DFT results

| crystal | symmetry | case | method | remark | result | experiment |
|---|---|---|---|---|---|---|
| ordered Sn0.125Si0.875 | Pm | -1% biaxial strain in the (001) plane | GFN1-xTB (tight binding) | - | theoretical smallest valence-to-conduction band gap at the same k-point 0.349 eV | - |
| AlB2P3 | P-6m2 | - | DFT-r2SCAN | - | D(E) averaged from about 0.4 eV below to about 0.4 eV above EF 0.228 states/eV per atom | - |
| B2 MnPt | Pm-3m | - | DFT-PBEsol | not the ground state | atomic volume 15 Å³/atom | MnPt (P4/mmm): volume 13.79 Å³/atom (diffraction) |
| CuTi | R-3m | - | revTPSS | - | D(E) averaged from about 0.2 eV below to about 0.2 eV above EF 1.078 states/eV per atom; ⟨vF⟩ 3.496 10⁵ m/s | - |
| MoTiN2 | P-6m2 | at 9 GPa | PET-OMat-S (machine-learned potential) | - | lowest zone-center optical phonon frequency (negative if imaginary) 250.2 1/cm | - |
| TaBiSr2O6 | P4/mmm | - | DFT-PBE | - | atomic volume 16 Å³/atom | - |
| ordered Ge0.25Si0.75 | P-4m2 | - | PET-OMAD-S (machine-learned potential) | - | lowest zone-center optical phonon frequency (negative if imaginary) 115.0 1/cm | - |
| Sn2ZrS3Se3 | Cm | - | optB88-vdW | doubtful: the gap is so narrow that the bands may be inverted | hole effective mass (harmonic mean over directions) 0.522 m_e | - |
| Ag2CuIn | P-6m2 | at 4 GPa | DFT-PBEsol | - | atomic volume 16 Å³/atom | - |
| CrMoLi4O8 | Amm2 | -2.4% uniaxial strain along [010] | DFT-PBEsol | doubtful | CBM effective mass 4.75 m_e | - |
| Ti2SrSnO6 | Fm-3m | - | MACE-MPA-0+D3(BJ) (machine-learned potential) | - | Hill shear modulus 102.1 GPa; E_VRH 260.4 GPa; C11 333.2 GPa; C12 122.7 GPa; C44 100.1 GPa; Poisson's ratio (Hill) 0.275 | - |
| Pt6GeSi2 | P-6 | +1% uniaxial strain along [0001] | PET-OMat-S (machine-learned potential) | - | total energy per atom referenced to zero strain 0.583 meV per atom; uniaxial stress (tension positive) 1.185 GPa | - |
| Al2LuLaO6 | P4/mmm | at 6 GPa | DFT-PBE | - | theoretical VBM–CBM gap 3.3 eV | - |
| ZnGeN2 (zinc germanium nitride) | P3m1 | - | HSEsol | - | theoretical smallest valence-to-conduction band gap at the same k-point 0.299 eV | ZnGeN2 (orthorhombic, Pna21): band gap 3.3 eV (direct) |
| WTeS6 | P4/mmm | - | PET-MAD-S 1.6 (machine-learned potential) | - | atomic volume 29 Å³/atom | - |
| ordered Hf0.25Zr0.75O2 | P-42m | -3% biaxial strain in the (110) plane, other dimensions held | DFT-HSE06 | - | theoretical VBM–CBM gap 5.7 eV | - |
| BiLiCs2Br6 | Fm-3m | +1% uniaxial strain along [111] | LDA (VWN) | doubtful | CBM effective mass 0.47 m_e | - |
| ordered AlP0.25As0.75 | Amm2 | - | DFT-PBEsol | - | formation energy per atom -0.5 eV per atom | - |
| ZnCoO2 | Cm | -1% biaxial strain in the (001) plane | rigid-ion Morse (force field) | - | atomic volume 12 Å³/atom | - |
| CuAlO2 (copper(I) aluminate) | Pna21 | +2% biaxial strain in the (010) plane | DFT-PBEsol | - | longest Al bond length in the first coordination shell 1.796 Å; (010) out-of-plane strain -2.061 % | - |
| TiW2HfO8 | Pmmm | - | PET-OMat-S (machine-learned potential) | doubtful: it relaxed to a cell whose proportions differ from the given one's by over 8% | lowest zone-center optical phonon frequency (negative if imaginary) -318.8 1/cm | - |
| Al6P3As2Sb | P3m1 | - | PET-OMAD-S (machine-learned potential) | without LO-TO splitting | highest-frequency Γ mode without LO–TO splitting 440 1/cm | - |
| ordered SnS0.5Se0.5 | - | two-dimensional structure, on the lattice of Ge2SSe | DFT-PBE | - | valence band maximum below the vacuum level 4.3 eV | - |
| GaAl5P6 | P31m | - | DFT-PBE | without LO-TO splitting | highest-frequency Γ mode without LO–TO splitting 427 1/cm | - |